Computed values

Zr₃TaN₄ (R-3m); PBE; D_calc: 9.015 g/cc; average nearest-neighbour interatomic distance: 2.259 angstrom; unit-cell parameter a: 3.216 angstrom; cell parameter along the c axis: 31.50 angstrom; mean Zr-site bond distance (CN = 6): 2.293 angstrom
InBi₃N₄ (I4/mmm); PBEsol; D_calc: 10.63 g/cc; average nearest-neighbour interatomic distance: 2.412 angstrom; unit-cell parameter a: 5.018 angstrom; cell parameter along the c axis: 9.898 angstrom; mean Bi-site bond distance (CN = 6): 2.520 angstrom
HfZrCa₂O₆ (P4/mmm); PBE; D_calc: 5.295 g/cc; average nearest-neighbour interatomic distance: 2.226 angstrom; unit-cell parameter a: 5.826 angstrom; cell parameter along the c axis: 4.119 angstrom; mean Ca-site bond distance (CN = 12): 2.913 angstrom
Al3SbAs2 (P3m1); PBE; D_calc: 3.802 g/cc; average nearest-neighbour interatomic distance: 2.515 angstrom; unit-cell parameter a: 4.170 angstrom; cell parameter along the c axis: 10.23 angstrom; mean Al-site bond distance (CN = 4): 2.556 angstrom
WNbS₃Se (P3m1); PBE+D3(BJ); D_calc: 6.727 g/cc; average nearest-neighbour interatomic distance: 2.456 angstrom; unit-cell parameter a: 3.249 angstrom; cell parameter along the c axis: 12.20 angstrom; mean W-site bond distance (CN = 6): 2.428 angstrom
cubic ZrBaO₃; PBE; D_calc: 6.092 g/cc; average nearest-neighbour interatomic distance: 2.287 angstrom; unit-cell parameter a: 4.224 angstrom; mean Ba-site bond distance (CN = 5): 2.987 angstrom [expt.: density = 6.26 g/cm³ (cubic, theoretical (X-ray) density), a = 4.19 Å]
double perovskite MoZnBa₂O₆; PBE; D_calc: 6.446 g/cc; average nearest-neighbour interatomic distance: 2.152 angstrom; unit-cell parameter a: 8.184 angstrom; mean Zn-site bond distance (CN = 6): 2.153 angstrom [expt.: a = 8.103 Å]
HfTi3Se8 (Cmmm); PBEsol; D_calc: 6.446 g/cc; average nearest-neighbour interatomic distance: 2.641 angstrom; unit-cell parameter a: 7.887 angstrom; cell length b: 13.02 angstrom; cell parameter along the c axis: 4.787 angstrom; mean Ti-site bond distance (CN = 8): 2.720 angstrom